First-principles data

Compound  Symmetry  Case  Method  Remark  ω$_{max}$(Γ) [cm^-1]  expt.
SnSi$_2$  I$\bar{4}$m2  -  PET-MAD-S 1.6 (machine-learned potential)  without LO-TO splitting  442  -
ordered Sc$_{0.5}$In$_{0.5}$N  R$\bar{3}$m  under biaxial strain of +1.5% in the (0001) plane  PET-OMat-S+D3(BJ) (machine-learned potential)  without LO-TO splitting  551  -
LaLuO$_3$  P$\bar{3}$m1  -  MACE-MPA-0 (machine-learned potential)  without LO-TO splitting  538  -
TlPbI$_3$  Pm$\bar{3}$m  at a pressure of 4 GPa  MS2  without LO-TO splitting  140  -
Cu$_3$TeS$_3$Cl  R3m  -  DFT-PBE  without LO-TO splitting  334  highest zone-centre phonon = 359 cm⁻¹ (powder, Raman)
Ga$_2$AlBAs$_4$  P3m1  under uniaxial strain of -3% in the [1$\bar{1}$00] direction  PET-OMAD-S (machine-learned potential)  without LO-TO splitting  598  -
PdNi$_2$  P6$_3$/mmc  -  EAM (force field)  without LO-TO splitting  252  -
CaZnO$_2$  P$\bar{6}$m2  -  rigid-ion Morse (force field)  without LO-TO splitting  660  -
Hf2Zr2NbN5  R-3m  -  PET-OMat-S (machine-learned potential)  without LO-TO splitting  531  -
SnZnTe$_2$  P$\bar{4}$m2  -  DFT (LDA)  without LO-TO splitting  167  -
wurtzite CuCl  P6$_3$mc  under biaxial strain of -1.5% in the (0001) plane  PET-OMat-S (machine-learned potential)  without LO-TO splitting  262  unstrained CuCl (F-43m): highest zone-centre phonon = 166 cm⁻¹ (4.2 K, inelastic neutron scattering)
Pb$_3$S$_2$Se  Immm  uniaxially strained by +1.5% along [100], zero transverse strain  DFT-PBEsol  without LO-TO splitting  195  -
CsCaH$_3$  Pm$\bar{3}$m  under biaxial strain of +1% in the (111) plane  r²SCAN+D4  without LO-TO splitting  1003  -
Zn4S2SeTe  P3m1  -  PET-OMat-S (machine-learned potential)  without LO-TO splitting  309  -
L12 MgAg$_3$  Pm$\bar{3}$m  under biaxial strain of +1.5% in the (001) plane  optB88-vdW  without LO-TO splitting  226  -
zinc-blende AlP  -  -  DFT-PBE  without LO-TO splitting  427  zone-centre TO phonon = 54.5 meV (zincblende)
ordered HgS$_{0.5}$Se$_{0.5}$  Pmc2$_1$  -  PET-OMat-S+D3(BJ) (machine-learned potential)  without LO-TO splitting  254  -
CsCl-type InRh  -  -  DFT-r2SCAN  without LO-TO splitting  176  -
ordered Mg$_{0.5}$Zn$_{0.5}$O  C2/m  under uniaxial strain of +1% in the [010] direction  DFT-PBEsol  without LO-TO splitting  565  -
SnSSe  -  sheet  PET-OMAD-S (machine-learned potential)  without LO-TO splitting  321  -
SnSi5Ge6  Pm  -  PET-OMAD-S (machine-learned potential)  without LO-TO splitting  394  -
wurtzite HgTe  -  -  DFT-r2SCAN  without LO-TO splitting  134  HgTe (zinc blende, F-43m): highest zone-centre phonon = 116 cm⁻¹ (film, 1.5 K, resonant Raman scattering)
SnWO$_5$  Pm  -  CHGNet 0.3.0 (machine-learned potential)  without LO-TO splitting  847  -
tetragonal CsO2  I4/mmm  -  MACE-MPA-0 (machine-learned potential)  without LO-TO splitting  1176  highest zone-centre phonon = 1136 cm⁻¹ (single crystal, Raman)
ordered In$_{0.2}$Al$_{0.8}$N  R$\bar{3}$m  -  DFT-PBEsol  without LO-TO splitting  786  -
FeCoPdAu  Pmmm  -  SevenNet-l3i5 (machine-learned potential)  without LO-TO splitting  214  -
ScCu$_2$InO$_4$  P$\bar{3}$m1  -  DFT (LDA)  without LO-TO splitting  764  -
Ni3Al  Fm-3m  at 6 GPa  DFT-PBEsol  without LO-TO splitting  352  -
ordered In$_{0.5}$Ga$_{0.5}$P  P3m1  under +4.5% shear between [11$\bar{2}$0] and [1$\bar{1}$00]  DFT-PBEsol  without LO-TO splitting  352  unstrained In0.5Ga0.5P (alloy, F-43m): highest zone-centre phonon = 372 cm⁻¹ (infrared transmission)
Rh$_3$Cu$_3$In$_2$  R$\bar{3}$m  -  SevenNet-l3i5 (machine-learned potential)  without LO-TO splitting  186  -
InB$_2$N$_2$P  Cm  -  DFT (LDA)  without LO-TO splitting  1224  -
hexagonal close-packed Pd  -  -  CHGNet 0.3.0 (machine-learned potential)  without LO-TO splitting  173  -